Simulation summary

silicon-III by GFN1-xTB (tight binding) → V/N 20.2 Å^3/atom [expt.: volume 18.26 Å³/atom (diffraction)]
trigonal dimolybdenum nitride (Mo₂N) (#162) by HSE06 hybrid DFT → DOS near EF (about ±0.2 eV) 0.462 states/eV per atom